DFT results

At the perturbation theory (r²SCAN) level, ScInSe3 [Cmc21] shows a high-frequency dielectric constant used as input to AMSET of 7.3.

At the DFT-r2SCAN level, PbSrGeO5 [C2/c, #15] shows a formation energy of -2.0 eV per atom.

At the r²SCAN, from the optical spectrum level, Sc4GeS2 [Pnma] shows an ω_p,intra of 1.56 eV.

According to rev-vdW-DF2, PdTeBrCl [P-1, #2] has a crystal density of 5.79 g/cc and a decomposition energy ΔE_d (compound minus competing phases) of -6 meV per atom.

According to r²SCAN+U with independent particles and HSE06's gap, at 589 nm, W2ZnCuO8 [P1, #1] (gap: HSE06, wavelength: 589, thickness: 100) has an index of refraction at λ = 589 nm (if hν is below the direct bandgap) of 2.20 and a birefringence Δn at 589 nm for a photon energy below the direct gap of 0.195.

According to DFT-r2SCAN, Pb2OSe [P2_1/m, #11] has a crystal density of 8.05 g/cc, a decomposition energy ΔE_d (compound minus competing phases) of 59 meV per atom and a cohesive energy of the solid of 3.65 eV per atom.

As measured, TaC (Fm-3m) has a volume of 11.04 Å³/atom (diffraction). According to DFT-r2SCAN, rock-salt TaC [Fm-3m, #225] has a V/N of 11 Å^3/atom.

At the r²SCAN+rVV10 level, antiperovskite Sr3SbN [Pm-3m, #221] shows a formation energy of -1.2 eV per atom.

At the DFT-HSE06 level, PbSb2O6-type CaSb2O6 [P-31m] (temperature: 300) shows a HSE06 BTE lattice thermal conductivity κ_L in the best-conducting direction at 300 K of 16.56 W/(m·K), an average lattice thermal conductivity without isotope scattering at 300 K from the Boltzmann transport equation using HSE06 of 13.11 W/(m·K), a four-phonon scattering fraction for heat-carrying phonons at 300 K (BTE, HSE06) of 4.8 %, a phonon mean free path at 50% cumulative lattice thermal conductivity at 300 K (BTE, HSE06) of 44.0 nm, a lattice thermal conductivity along the a axis at 300 K from the Boltzmann transport equation with HSE06 of 16.56 W/(m·K) and a BTE-calculated LTC along the b axis at 300 K using HSE06 of 16.56 W/(m·K).

At the r²SCAN+U level, WGd2O6 [P2_12_12_1, #19] shows a theoretical band-gap energy of 3.9 eV.

According to DFT-r2SCAN, Mo4Ta3Ti2 [I4/mmm, #139] has a crystal density of 11.36 g/cc, a decomposition energy ΔE_d (compound minus competing phases) of 30 meV per atom, a cohesive energy of the solid of 6.30 eV per atom and a density of states at the Fermi energy of 0.82 per eV per atom.

At the r²SCANh level, Na2Zn2Si2O7 [Ama2] shows a V/N of 12 Å^3/atom.

According to perturbation theory (r²SCAN), Ge2SeS [P-1, #2] has a high-frequency dielectric constant used as input to AMSET of 11.7.

According to DFT-r2SCAN, SnGa4Sb2Te [I-42m, #121] (temperature: 900, carriers: electrons, doping: 19) has an effective polar optical phonon energy of 22 meV and a longitudinal modulus used as AMSET input of 89 GPa.

At the DFT-HSE06 level, GaN shows a m*_DOS,h (HSE06) of 2.36 m0, a hole Fermi surface complexity factor (HSE06) of 2.1, a HSE06 hole effective mass along the lightest direction of 1.42 m0, a maximum effective mass of holes over all directions with the HSE06 hybrid functional of 1.52 m0, a minimum vertical separation between the two highest valence bands near the VBM (HSE06) of 0.00 eV and an assured p-type complexity factor at the HSE06 level of 2.1.

At the DFT-r2SCAN level, the (100) surface of Er6Ni2Sn [Immm] (no spin) shows a γ_surf of 1.2 J/m².

At the DFT-r2SCAN level, ZnLi4TeO6 [C2, #5] shows a formation energy of -1.9 eV per atom.

At the DD-RSH-CAM level, NaLi3N4H8 [I-4, #82] shows a theoretical band-gap energy of 6.8 eV.

Experiment gives La2O3 (Ia-3) a volume of 18.62 Å³/atom (diffraction). At the r²SCANh level, hexagonal La2O3 [P-3m1] shows a V/N of 16 Å^3/atom.

According to an optimally tuned hybrid (PBE-based), Cu2CdSiS4 [Pmn21] has a tuned fraction of short-range exact exchange of 25.5 % and a mean-square spread of the Wannier orbital chosen for optimal tuning of 3.96 Å².

At the HSE06+D3 level, Ge3As2P [C2/m, #12] (temperature: 300) shows a c-axis lattice thermal conductivity at 300 K from the Boltzmann transport equation with HSE06 of 8.63 W/(m·K).

At the time-dependent r²SCAN level, Na4SiO4 [P-1, #2] shows an energy of the dominant peak in the electron energy-loss spectrum from time-dependent DFT of 20.7 eV.

According to r²SCAN, from the optical spectrum, WPr2C2 [P4_2/mnm, #136] has an ω_p,intra of 2.38 eV.

At the DFT-PBEsol level, Al4NiY [Cmcm, #63] shows a crystal density of 4.19 g/cc, a decomposition energy ΔE_d (compound minus competing phases) of -12 meV per atom and a density of states at the Fermi energy of 0.35 per eV per atom.